Simulation summary

Ru-Co-Cu-Al compound RuCo3CuAl3 in P4mm, Ga_{Al} (next to 8 Al, 4 Co, 1 Cu and 1 Ru), 1 of 12 replaced; HSE12s; D(E) averaged from about 0.4 eV below to about 0.4 eV above EF 0.274 states/eV per atom; spin polarization around the Fermi energy -18.27 %; total magnetic moment per cell 21.47 μB; largest atomic spin magnetic moment 2.383 μB
Zr-Pd-Al compound Zr2PdAl3 in P63/mmc; mBEEF; D(E) averaged from about 0.4 eV below to about 0.4 eV above EF 0.834 states/eV per atom
W-Ta compound W5Ta4 in I4/mmm; DFT (PBEsol); D(E) averaged from about 0.4 eV below to about 0.4 eV above EF 0.625 states/eV per atom
4Hc-TaSe2, Te_{Se} (site 2 of 4), 1 of 24 replaced; HSE06+D3(BJ); D(E) averaged from about 0.4 eV below to about 0.4 eV above EF 0.548 states/eV per atom
hafnium zirconium oxide (Hf3ZrO) in Pm-3m, N_{O}, 25% N doping; BEEF-vdW; D(E) averaged from about 0.4 eV below to about 0.4 eV above EF 0.767 states/eV per atom
Sn2Si9C in P3m1; HSE06 hybrid DFT; D(E) averaged from about 0.4 eV below to about 0.4 eV above EF 0.125 states/eV per atom
RbKMoCl4Br2 in C2; DFT-LDA; D(E) averaged from about 0.4 eV below to about 0.4 eV above EF 0.424 states/eV per atom; spin polarization around the Fermi energy 98.50 %; largest atomic spin magnetic moment 1.811 μB
tantalum sulfide (TaS2) in R-3m, Mg_{Ta}, 1 of 8 replaced; rVV10 (remark: doubtful); D(E) averaged from about 0.4 eV below to about 0.4 eV above EF 0.384 states/eV per atom
magnesium antimonide (Mg15Sb) in P-6m2, neutral Sb_{Mg} (site 2 of 5), supercell size: 48 atoms; HSE06 hybrid DFT; D(E) averaged from about 0.4 eV below to about 0.4 eV above EF 0.363 states/eV per atom
Mg-Ru-Rh-Sn compound Mg3RuRh2Sn3 in P-62m, neutral Sn_{Mg}, supercell size: 27 atoms; DFT (PBEsol); D(E) averaged from about 0.4 eV below to about 0.4 eV above EF 0.446 states/eV per atom
Cr-Co-Ni-Pt compound CrCoNiPt in Pmmm; DFT (PBEsol) (remark: doubtful); D(E) averaged from about 0.4 eV below to about 0.4 eV above EF 1.198 states/eV per atom; spin polarization around the Fermi energy 74.23 %; VRH shear modulus G 134.9 GPa; Young's modulus E in the Hill approximation 337.8 GPa; largest atomic spin magnetic moment 2.262 μB; mixing enthalpy with respect to P4/mmm CrCoPt2 and P4/mmm CrCoNi2 -5.977 meV/atom
Ba-Sr-Pt compound Ba3SrPt in R-3m, Eu_{Sr}, 1 of 7 replaced; DFT (PBEsol) (remark: doubtful); D(E) averaged from about 0.4 eV below to about 0.4 eV above EF 0.854 states/eV per atom
cobalt nickel tungsten phosphide (CoNiW2P4) in P-3m1; r2SCAN meta-GGA; D(E) averaged from about 0.4 eV below to about 0.4 eV above EF 0.298 states/eV per atom
tantalum tungsten molybdenum selenide (TaW2MoSe8) in P-6m2, neutral Mo_{Se} (site 2 of 4), supercell size: 36 atoms; GFN1-xTB (tight binding) (remark: doubtful: it relaxed to a cell whose proportions differ from the given one's by over 8%); D(E) averaged from about 0.4 eV below to about 0.4 eV above EF 0.407 states/eV per atom
Co4N in Pm-3m; DFT-LDA; D(E) averaged from about 0.4 eV below to about 0.4 eV above EF 1.288 states/eV per atom; spin polarization around the Fermi energy -62.86 %; largest atomic spin magnetic moment 1.843 μB [lab value: Co4N (Pm-3m): ordered moment 1.48 μB (film, for Co, 300 K, XMCD)]
Hf-Fe-Ni compound Hf6Fe5Ni in Immm; r2SCAN meta-GGA; D(E) averaged from about 0.4 eV below to about 0.4 eV above EF 0.564 states/eV per atom; VRH shear modulus G 79.93 GPa; Young's modulus E in the Hill approximation 208.5 GPa; Poisson's ratio νH in the Hill approximation 0.304; polycrystalline P-wave velocity 4.726 km s⁻¹; isotropic aggregate VS 2.506 km s⁻¹
Pt5GaBi in P4/mmm, Pb substituting for Bi, 1 in 4; DFT-LDA; D(E) averaged from about 0.4 eV below to about 0.4 eV above EF 0.427 states/eV per atom
VPd2Zn in P4/mmm, neutral Pd-on-Zn antisite, 32-atom cell; HSE12; D(E) averaged from about 0.4 eV below to about 0.4 eV above EF 0.383 states/eV per atom
Al4NP2Sb in Pmm2; r2SCAN-L; D(E) averaged from about 0.4 eV below to about 0.4 eV above EF 0.087 states/eV per atom
thallium palladium copper fluoride (Tl2PdCuF6) in I4/mmm, neutral F_{i}, supercell size: 30 atoms; r2SCAN meta-GGA (remark: doubtful: the average over energy may be far from the value at the Fermi level itself, and can even change the other way); D(E) averaged from about 0.4 eV below to about 0.4 eV above EF 0.302 states/eV per atom
tantalum iridium silicide (TaIrSi) in P21/m, Ga_{Si} (next to 5 Ir and 4 Ta), 1 of 12 replaced; r2SCAN meta-GGA; D(E) averaged from about 0.4 eV below to about 0.4 eV above EF 0.370 states/eV per atom
copper iron tin sulfide (Cu2FeSnS4) in P-42m; DFT (PBEsol); D(E) averaged from about 0.4 eV below to about 0.4 eV above EF 0.404 states/eV per atom; spin polarization around the Fermi energy -47.32 %; largest atomic spin magnetic moment 2.936 μB
Ca-Ir-Zn-Ga compound Ca2Ir4ZnGa3 in P-4m2, Al_{Ga} (5-fold site), 16.7% Al doping; HSE06 hybrid DFT; D(E) averaged from about 0.4 eV below to about 0.4 eV above EF 0.262 states/eV per atom
Hf3S2SeTe3 in Cm, neutral Te_{S} (site 2 of 2), supercell size: 27 atoms; MS0; D(E) averaged from about 0.4 eV below to about 0.4 eV above EF 0.163 states/eV per atom